First-principles data

formula; symmetry; case; expt.; theory; remark; result
BiSbTeSe2; -; nanosheet; -; DFT-r2SCAN; doubtful; ionization potential 5.73 eV
cubic perovskite BaTiO3; -; -; volume = 12.86 Å³/atom (diffraction); DFT-r2SCAN; -; mean atomic volume 12.9 Å³ per atom
C15 ZrV2; Fd-3m; neutral V vacancy, 24-atom cell; -; LAK; -; density of states within about 0.4 eV of the Fermi energy 1.642 states/eV per atom
trigonal In3GaSe3S; P3m1; neutral v_Ga, simulation box of 32 atoms; -; PBE+D3(BJ); -; calculated HOMO-LUMO gap 0.000 eV